| crystal | symmetry | theory | calculated energy band gap [eV] | measured |
|---|---|---|---|---|
| CdF2·H2O | P2_1 | hybrid DFT (HSE06) | 5.66 | - |
| calcium palladium fluoride (CaPdF6) | R-3 | hybrid DFT (HSE06) | 4.51 | - |
| Sc4C2SBr | P-6m2 | DFT (r2SCAN) | 0.00 | - |
| 2H-VSe2 | - | r2SCAN+D4 | 0.33 | - |
| intermetallic Co2RhPt | P2/m | DFT (r2SCAN) | 0.00 | - |
| vanadium fluoride (VF5) | P1 | hybrid DFT (HSE06) | 4.91 | - |
| Ge3Te2O12 | P21/c | HSEsol | 4.22 | - |
| FrAsS3 | Immm | hybrid DFT (HSE06) | 2.48 | - |
| AlSc2SiSe4 | P-3m1 | hybrid DFT (HSE06) | 1.52 | - |
| 2H-GaSb | - | hybrid DFT (HSE06) | 0.74 | GaSb (P63mc): band gap 0.84 eV (nanostructure, monochromated valence EELS onset) |
| ordered Sr0.25Ca0.75Se | R-3m | hybrid DFT (HSE06) | 2.92 | - |
| gold iodide (AuI) | Cmcm | HSE06+D3 | 2.96 | - |
| SrZnO2 | Pnma | DD-r2SCANH with spin-orbit coupling | 5.00 | SrZnO2 (Pnma): band gap 3.95 eV (nanostructure, optical absorption edge) |
| ordered WTe1.5Se0.5 | Cmce | hybrid DFT (HSE06) | 1.26 | - |
| mercury tungsten sulfide (HgW4S8) | Amm2 | hybrid DFT (HSE06) | 1.00 | - |
| ZrPbCa2Si2O10 | P-1 | hybrid DFT (HSE06) | 4.11 | - |
| TaOI3 | P6_3/mcm | r2SCAN+rVV10 | 1.98 | - |
| calcium lead sulfide (CaPbS2) | I4_1/amd | G0W0 with spin-orbit coupling | 1.74 | - |
| Na2Si2O5 | I-4 | DFT (r2SCAN) | 4.53 | - |
| iridium aluminum silicide (Ir5Al4Si2) | P-3m1 | DFT (r2SCAN) | 0.00 | - |
| Sr4YO4N | I4/m | DFT (r2SCAN) | 2.04 | - |
| AlB2-type MnB2 | - | r2SCAN+rVV10 | 0.00 | band gap 0 eV (a metal, no gap) |
| Hf2TiTa5Au2 | Pmma | DFT-PBEsol | 0.00 | - |
| calcium rhodium iridium boride (Ca2Rh3Ir3B4) | P2/m | DFT (r2SCAN) | 0.00 | - |